{"compound": "weberite-type NbGd₃O₇", "space_group": "C222₁", "method": "SevenNet-l3i5 (machine-learned potential)", "cell volume per atom [A^3/atom]": 14}
{"compound": "Ag₂Zn₂Pt", "space_group": "Cm", "method": "PET-OMAD-S (machine-learned potential)", "bulk modulus [GPa]": 133}
{"compound": "Ga₂Y", "space_group": "I4₁/amd", "experiment": "Ga2Y (P6/mmm): volume 21.10 Å³/atom (diffraction)", "method": "LDA", "cell volume per atom [A^3/atom]": 20}
{"compound": "PdTeO3", "space_group": "P21/m", "system": "-1% biaxial strain in the (001) plane", "method": "N12", "optical transition energy (median) [eV]": 4.402}
{"compound": "TiPt2S2Se4", "space_group": "P-3m1", "method": "r2SCAN+D3(BJ)", "a [Å]": 3.630, "cell parameter along the c axis [Å]": 16.45, "density [g/cc]": 7.236, "⟨dNN⟩ [Å]": 2.486, "min. Pt–1NN distance [Å]": 2.490, "longest Pt–X distance (X = first-shell neighbor) [Å]": 2.496}
{"compound": "Co₆N", "space_group": "P3̄1m", "system": "magnetic moments reversed on every other (0001) plane", "method": "r2SCAN", "net magnetization [μ_B/atom]": 0.0}
{"compound": "TiSe₂", "space_group": "P6₃mc", "system": "(0001)-plane biaxial strain: -0.8%", "experiment": "unstrained TiSe2 (hexagonal, P-3m1): density 5.26 g/cm³", "method": "r2SCAN+D3(BJ)", "a [Å]": 3.508, "cell parameter along the c axis [Å]": 12.35, "density [g/cc]": 5.195, "⟨dNN⟩ [Å]": 2.540, "min. Ti–1NN distance [Å]": 2.538, "longest Ti–X distance (X = first-shell neighbor) [Å]": 2.543}
{"compound": "SnSrO₃", "space_group": "Imma", "system": "+3.6% uniaxial deformation along [010]", "method": "HSE06", "longest Sn–X distance (X = first-shell neighbor) [Å]": 2.122, "average transverse strain [%]": -0.823}
{"compound": "Ga₅RhU", "space_group": "P4/mmm", "system": "+1.6% uniaxial deformation along [100]", "method": "MACE-MPA-0 (machine-learned potential)", "ΔE vs. the undeformed cell [meV atom⁻¹]": 2.443, "stress along the uniaxial loading direction (positive for tension) [GPa]": 2.647}
{"compound": "HfTe₃", "space_group": "P4/nmm", "method": "MACE-MPA-0 (machine-learned potential)", "cell volume per atom [A^3/atom]": 30}
{"compound": "ordered Mg₀.₂Hg₀.₈S", "space_group": "P3m1", "system": "P3m1 ordering, 20% unlike pairs", "method": "r2SCAN-L", "remark": "doubtful: the gap is so narrow that the bands may be crossed or inverted", "theoretical smallest valence-to-conduction band gap at the same k-point [eV]": 0.107}
{"compound": "SnPdU", "space_group": "P6₃/mmc", "method": "HSE06", "net magnetization [μ_B/atom]": 1.0}
{"compound": "Cs2KZrOF5", "space_group": "I4mm", "method": "r2SCAN", "stiffness matrix element C33 [GPa]": 70.87, "stiffness matrix element C44 [GPa]": 14.97, "Poisson's ratio (Voigt–Reuss–Hill average)": 0.287, "polycrystalline longitudinal sound velocity [km s⁻¹]": 3.836, "transverse sound velocity vt of the polycrystalline aggregate [km s⁻¹]": 2.098, "ΘD (elastic) [K]": 256.3}
{"compound": "ordered Mg₀.₁Hg₀.₁Zn₀.₈Se₀.₆Te₀.₄", "space_group": "C2", "method": "HSE06", "⟨d⟩ from the Mg site to its 4 NNs [Å]": 2.659}
{"compound": "Pt₃Ag₂IrMo₂", "space_group": "Pmm2", "system": "at the lattice parameters of Mo₂IrCo₂Pt₃", "method": "PBEsol", "DOS within ~0.2 eV of EF [states/eV per atom]": 0.800, "arithmetic mean of the Voigt and Reuss shear moduli [GPa]": 120.1, "E_Hill [GPa]": 327.1, "Poisson's ratio (Voigt–Reuss–Hill average)": 0.362, "polycrystalline longitudinal sound velocity [km s⁻¹]": 5.597, "transverse sound velocity vt of the polycrystalline aggregate [km s⁻¹]": 2.601}
{"compound": "W3Co2Al3", "space_group": "P-62m", "method": "PBEsol", "DOS within ~0.2 eV of EF [states/eV per atom]": 0.644, "arithmetic mean of the Voigt and Reuss shear moduli [GPa]": 68.54, "E_Hill [GPa]": 185.4, "stiffness matrix element C11 [GPa]": 257.1, "stiffness matrix element C12 [GPa]": 179.8, "stiffness matrix element C13 [GPa]": 156.8}
{"compound": "ZnCu₂GeS₄", "space_group": "Ama2", "method": "PET-MAD-S 1.6 (machine-learned potential)", "cell volume per atom [A^3/atom]": 19}
{"compound": "BiTh", "space_group": "Pm3̄m", "method": "HSEsol+SOC", "theoretical E_gap [eV]": 0.0}
{"compound": "CoFeMoGe", "space_group": "F4̄3m", "method": "PBEsol", "remark": "without LO-TO splitting", "highest Γ-point phonon frequency [cm^-1]": 226}
{"compound": "NiMn₂Fe₃", "space_group": "C2/m", "system": "under an applied pressure of 9 GPa", "method": "PBEsol", "DOS within ~0.2 eV of EF [states/eV per atom]": 1.066, "spin polarisation near the Fermi level [%]": 2.28, "maximum site-projected spin moment [μ_B]": 0.808}
{"compound": "SrCaZnS3", "space_group": "Cmcm", "method": "LDA", "theoretical E_gap [eV]": 2.3}
{"compound": "FeCdRbCsH₆", "space_group": "P3m1", "method": "optB88-vdW", "remark": "doubtful", "direction-averaged hole mass mh (harmonic mean) [m₀]": 7.902}
{"compound": "BiInSnTe₄", "system": "atomically thin sheet, uniaxial Δa/a0 = +3% at fixed transverse dimensions, with a the shortest lattice vector", "method": "PBEsol", "remark": "doubtful", "ionization potential (IP) [eV]": 5.1}
{"compound": "Mg4Zn3CdSe8", "space_group": "C2", "method": "LDA", "direction-averaged hole mass mh (harmonic mean) [m₀]": 0.348}